First-principles data

Formula	Space group	System	Functional	Remark	Result	experiment
trigonal ordered AlTe0.5Se0.5	P3m1	-	sX-LDA	-	theoretical E_gap 1.24 eV	-
NiPdGe2O8	Imm2	-	PBEsol	doubtful: the average over energy may be far from the value at the Fermi level itself, and can even change the other way	N(E) within ~0.4 eV of EF 0.355 states/eV per atom	-
Mn2TiS4	Cm	+1.6% biaxial strain in the (001) plane	PBEsol	-	mean atomic volume 14.6 Å^3/atom	-
tetragonal CuAl2PSe2	I-4m2	-	PBEsol	doubtful	CBM effective mass 0.23 m₀	-
CdCr2GeO6	R3	-	SevenNet-0 (machine-learned potential)	-	bulk modulus 174 GPa	-
tetragonal CdPbTe2	P4/mmm	-	SG4	-	bulk modulus 50 GPa	-
tetragonal Sr2ZrO2Se2	I4/mmm	-	LDA	-	lowest q = 0 optical phonon frequency ν_opt (minus sign if imaginary) 77.33 cm^-1; mean high-frequency relative permittivity 6.625; isotropically averaged refractive index n(λ → ∞) 2.574	-
rhombohedral AgScSeS	R3m	on the lattice of AgInSeS	HSEsol	-	theoretical E_gap 2.10 eV	-
orthorhombic Ga7P3AsSb3	Imm2	-	PBEsol	-	N(E) within ~0.4 eV of EF 0.446 states/eV per atom	-
hexagonal YRu3Si2	P6/mmm	-2% biaxial strain in the (10-10) plane	r2SCAN	doubtful	N(E) within ~0.2 eV of EF 0.803 states/eV per atom	-
monoclinic TiSnPt2S8	C2/m	-	PET-OMAD-S+D3(BJ) (machine-learned potential)	-	formation energy -0.72 eV/atom	-
triclinic AgBiSiSe4	P1	-	PET-OMAD-S (machine-learned potential)	-	Hill shear modulus 9.38 GPa; polycrystalline Young's modulus (Hill) 24.83 GPa; ω_max(Γ) of the simulation cell 434.9 cm^-1; energy relative to the I-4 ordering -3.401 meV per atom; νH 0.324; longitudinal wave speed cL in a polycrystal 2.473 km/s	-
tetragonal TiW8	I4/mmm	-	MACE-MPA-0 (machine-learned potential)	-	elastic constant C44 123.7 GPa; νH 0.321; longitudinal wave speed cL in a polycrystal 5.428 km/s; polycrystalline shear wave velocity 2.789 km/s; Debye temperature from elastic constants 368.7 K	-
rhombohedral Cu2RhBr6	R-3	on the lattice of Cu2RhCl6	PBEsol	-	N(E) within ~0.2 eV of EF 0.674 states/eV per atom; spin polarisation in the vicinity of the Fermi level -97.37 %; highest spin magnetic moment among all atomic sites 0.267 Bohr magnetons	-
cubic Ag4SbBi	F-43m	-	TM	-	theoretical E_gap 0.00 eV	-
monoclinic Cs2Rb2TeSe	P21/m	-	PBEsol	doubtful: it relaxed to a cell whose proportions differ from the given one's by over 8%	theoretical E_gap 1.85 eV	-
monoclinic HfSnS3Se	Cm	-2.4% uniaxial strain along [010], other dimensions held	LDA	-	N(E) within ~0.2 eV of EF 0.160 states/eV per atom	-
cubic krypton	Fm-3m	+1% biaxial strain in the (111) plane	rVV10	doubtful	hole effective mass (harmonic mean over directions) 1.716 m₀	-
orthorhombic HfMnCoPt	Pmmm	+1% biaxial strain in the (001) plane, other dimensions held	PBEsol	-	average nearest-neighbor distance ⟨dNN⟩ 2.689 angstrom; smallest first-neighbour distance of manganese 2.689 angstrom; maximum first-shell bond length around manganese 2.812 angstrom	-
α-NbPd3	-	at 2 GPa	PET-MAD-S 1.6 (machine-learned potential)	-	mean atomic volume 15.1 Å^3/atom	NbPd3 (I4/mmm) at ambient pressure: volume = 14.90 Å³/atom (diffraction)
cubic Au7Ge	Fm-3m	-	r2SCAN	-	formation energy 0.08 eV/atom	-
orthorhombic GaB2As3	Imm2	on the lattice of GaB2P3	r2SCAN	-	theoretical E_gap 0.39 eV	-
trigonal CsInBiH	P3m1	-	r2SCAN	doubtful: it includes the strain energy of another functional's geometry	formation energy -0.36 eV/atom	-
tetragonal RbGeO	I4/mmm	-	r2SCAN	-	formation energy -0.92 eV/atom	-